DFT results

- hexagonal PdTl (P63/mmc): DFT (r2SCAN) volume per atom 21.6 Å^3/atom
- tetragonal NiRh2 (I4/mmm): DFT (r2SCAN) volume per atom 12.9 Å^3/atom
- PbSnTeSe (R3m): r2SCAN+rVV10 volume per atom 30.3 Å^3/atom
- Mg3Pd4Si (I4/mmm): r2SCAN+rVV10 volume per atom 14.9 Å^3/atom
- tetragonal ScNbSb (I4/mmm): r2SCAN+rVV10 volume per atom 21.0 Å^3/atom
- triclinic Sc7Cr8RhTe8O48 (P-1): r2SCAN+U volume per atom 11.1 Å^3/atom
- triclinic PdCd7Si8As4P12 (P1): r2SCANh volume per atom 21.4 Å^3/atom
- monoclinic Li4Zr3O8 (C2/m): r2SCAN+rVV10 volume per atom 11.0 Å^3/atom
- cubic MgO (Fm-3m): r2SCAN+U+rVV10 volume per atom 9.2 Å^3/atom [observed: volume 9.34 Å³/atom (diffraction)]
- orthorhombic In5P3Te3 (Pmm2): r2SCAN+rVV10 volume per atom 29.9 Å^3/atom
- MgZnTeS (R3m): r2SCAN+rVV10 volume per atom 25.5 Å^3/atom
- monoclinic Sc6SbSe5 (C2/m): r2SCAN+rVV10 volume per atom 21.0 Å^3/atom
- tetragonal In8As7NS32 (I-4): HSEsol volume per atom 24.7 Å^3/atom
- ScHf44B90 (Cmmm): DFT (r2SCAN) volume per atom 9.9 Å^3/atom
- orthorhombic CeRhCd (Cmcm): DFT (r2SCAN) volume per atom 22.1 Å^3/atom
- Ba12La7LuTi8Nb8O60 (P3m1): DFT (r2SCAN) volume per atom 13.4 Å^3/atom